* CoFe<sub>2</sub>O<sub>4</sub> in Imma: r2SCAN+U G<sub>iso</sub> 71.9 GPa, polycrystalline elastic modulus E 192 GPa, Poisson coefficient ν in the isotropic approximation 0.334 [experiment: CoFe2O4 (Fd-3m): Poisson's ratio = 0.307 (polycrystal, 95% dense, ultrasonic longitudinal and transverse speeds)]
* spinel ZnCr<sub>2</sub>Se<sub>4</sub>: vdW-DF3-opt2 cell volume per atom 20.7 A^3/atom
* Ag<sub>2</sub>CrO<sub>4</sub> in Pnma: BEEF-vdW cell volume per atom 15.2 A^3/atom [experiment: volume = 13.99 Å³/atom (diffraction)]
* Ti<sub>2</sub>Ga in P6<sub>3</sub>/mmc: SCAN E<sub>form</sub> -0.48 eV per atom [experiment: formation enthalpy = -117 kJ/mol (powder, 298 K, direct synthesis calorimetry)]
* YNiAl in P-62m: r2SCAN E<sub>form</sub> -0.60 eV per atom
* Cs<sub>2</sub>HgSe<sub>2</sub> in Pbam: rVV10 lattice parameter along the a axis 8.298 Å, lattice parameter b 10.285 Å, unit-cell parameter c 4.772 Å [experiment: a = 8.185, b = 10.33, c = 4.711 Å (single crystal, 100 K, single-crystal X-ray diffraction, on the paper's own axes)]
* CsCeCdSe<sub>3</sub> in Cmcm: PBE net spin moment 0.17 μB per atom
* Li<sub>2</sub>MoO<sub>4</sub> in R-3: PBEsol E<sub>form</sub> -2.19 eV per atom [experiment: formation enthalpy = -363.36 kcal/mol (298 K)]
* scheelite-type BaWO4 in I41/a: r2SCAN+D4 (remark: the highest of several in any direction) longitudinal optical phonon frequency at the Γ point 904 1/cm
* YAu<sub>3</sub> in Pmmn, on the r2SCAN structure: RPA E<sub>form</sub> -0.73 eV per atom
* MnWO4 in P2/c, #13: r2SCAN+rVV10, with HSE06's ε∞ low-frequency dielectric constant 15.2 [experiment: static permittivity = 16.5 (298 K, component 33, at 5 to 500 kHz)]
* SrIn<sub>2</sub>As<sub>2</sub> in P6<sub>3</sub>/mmc: LDA G<sub>iso</sub> 32.5 GPa, polycrystalline elastic modulus E 81.2 GPa, Poisson coefficient ν in the isotropic approximation 0.248, C<sub>11</sub> 99.8 GPa, C<sub>12</sub> 30.9 GPa, C<sub>13</sub> 32.2 GPa
* K<sub>3</sub>SmGa<sub>3</sub>B<sub>12</sub>S<sub>12</sub>I in P6<sub>3</sub>22, on the r2SCAN structure: HSE06 (remark: 4f levels left out) calculated energy band gap 3.45 eV [experiment: optical gap = 2.35 eV (diffuse reflectance)]
* rutile MgF<sub>2</sub>: PBE0 E<sub>form</sub> -3.70 eV per atom [experiment: formation enthalpy = -1124.2 kJ/mol (298 K)]
* B2 ZrCo: r2SCAN+rVV10 net spin moment 0.49 μB per atom
* hexagonal Ce<sub>2</sub>O<sub>3</sub>: vdW-DF-cx net spin moment 0.40 μB per atom
* L12 TmPt<sub>3</sub>: revPBE (remark: 4f moments left out) net spin moment 0.00 μB per atom
* zinc-blende ZnSe in F-43m: HSE06 lattice parameter along the a axis 5.703 Å [experiment: a = 5.66 Å (cF8)]
* K<sub>3</sub>NaSn<sub>3</sub>Se<sub>8</sub> in P4/nbm, on the r2SCAN+rVV10 structure: an optimally tuned hybrid with spin-orbit coupling calculated energy band gap 3.02 eV [experiment: K3NaSn3Se8 (tetragonal): band gap = 2.2 eV]
* LaB<sub>6</sub> in Pm-3m: SCAN E<sub>form</sub> -0.60 eV per atom [experiment: formation enthalpy = -400 kJ/mol (cubic hexaboride)]
* EuZnGeS<sub>4</sub> in Fddd: r2SCAN+D4 net spin moment 0.50 μB per atom
* CdSb in Pbca, on the r2SCAN+rVV10 structure: GLLB-SC calculated energy band gap 0.21 eV [experiment: band gap = 0.46 eV (298 K)]
* cubic InAs in F-43m: revPBE C<sub>33</sub> 66.7 GPa, C<sub>44</sub> 32.5 GPa, C<sub>66</sub> 32.5 GPa [experiment: C44 = 39.6 GPa (cubic ZnS structure)]
* BaCuB<sub>2</sub>O<sub>5</sub> in C2: B3LYP cell volume per atom 13.8 A^3/atom [experiment: volume = 13.04 Å³/atom (diffraction)]